Within HISS, a neutral Al-on-Sc antisite (site 2 of 2) in YSc3Al2N6 [C2/m] (36-atom cell) is found to have a calculated widest gap near the Fermi level of 2.173 eV and a calculated gap between filled and empty levels of 2.173 eV.
Within HSE06 hybrid DFT, wolframite-type nickel molybdate [P2/c, monoclinic] (remark: not the ground state) is found to have a calculated widest gap near the Fermi level of 2.814 eV, a calculated gap between filled and empty levels of 2.814 eV and a largest spin moment on one atom of 1.732 μB. Experimentally, it has a band gap of 1.7 eV (polycrystal, 295 K, optical reflectance edge). Experimentally, NiMoO4 (C2/m) has an ordered moment of 1.62 μB (for Ni, 1.5 K, neutron powder diffraction).